Simulation summary

Q: What does WC give for zinc-blende ZrC (F-43m)?
A: The Voigt–Reuss–Hill shear modulus is 36.71 GPa, the Young's modulus (Voigt–Reuss–Hill average) is 102.2 GPa, the elastic stiffness c11 is 186.8 GPa, the elastic stiffness c12 is 144.2 GPa and the elastic stiffness c44 is 52.87 GPa.
When ZrC (Fm-3m) is measured, the Young's modulus is 407 GPa (single crystal). When ZrC (NaCl type, Fm-3m) is measured, the shear modulus is 165 GPa.

Task: estimate the rev-vdW-DF2 result for PbSnO₂ (P4mm) ((001)-plane biaxial strain: +1.2%).
Answer: lowest optical-branch frequency at the BZ center (negative for an imaginary mode) 95.96 1/cm

Q: What does SevenNet-l3i5 (machine-learned potential) give for LiBaAs (P-6m2) (+1.2% biaxial strain in the (0001) plane)?
A: The lowest optical-branch frequency at the BZ center (negative for an imaginary mode) is 53.69 1/cm.

Task: estimate the WC result for cubic KBH₄ (F4̄3m) (under uniaxial strain of +2% in the [110] direction) (remark: doubtful).
Answer: electron effective mass 0.66 mₑ

Task: estimate the DFT-PBE result for Ni₂AgCuIn₂ (Amm2).
Answer: density of states within about 0.2 eV of the Fermi energy 0.489 states/eV per atom

Task: estimate the AM05 result for Pt₆Ge₂Si (P6̄) ((112̄0)-plane biaxial strain: -1.6%).
Answer: density of states within about 0.2 eV of the Fermi energy 0.198 states/eV per atom

Q: What does DFT (r2SCAN) give for rock-salt InP?
A: The volume is 21 Å³ per atom.
As measured, InP (F-43m) has a volume of 25.41 Å³/atom (diffraction).

Q: What does r²SCAN+rVV10 give for ordered MoS₀.₅Se₀.₅Te (P6̄m2) (P6̄m2 ordered phase, 14% dissimilar pairs)?
A: The crystal density is 6.920 g/cc, the mean nearest-neighbor separation is 2.592 Å, the cell length a is 3.384 Å and the c-axis lattice parameter is 27.01 Å.

Q: What does PBE+D3(BJ) give for AgAuI₂ (P3m1)?
A: The cell length a is 4.370 Å, the c-axis lattice parameter is 14.68 Å, the crystal density is 7.641 g/cc and the mean nearest-neighbor separation is 2.861 Å.

Task: estimate the DFT-PBEsol result for In2GaAlO6 (R3) (-4.5% biaxial strain in the (0001) plane, other dimensions held).
Answer: calculated E_g (direct) 2.689 eV

Task: estimate the DFT-PBEsol result for KAuS (Cmcm) (under uniaxial strain of -2.4% in the [001] direction).
Answer: cell length a 6.275 Å, c-axis lattice parameter 6.401 Å, crystal density 5.593 g/cc, mean nearest-neighbor separation 2.604 Å and smallest first-neighbour distance of potassium 3.201 Å
Measurements on KAuS (Cmcm) find a = 6.304, b = 7.85, c = 6.52 Å (diffraction, on the paper's own axes).

Task: estimate the hybrid DFT (HSE06) result for double perovskite Ba₂LiOsO₆.
Answer: highest spin moment of any atom 0.002 μ_B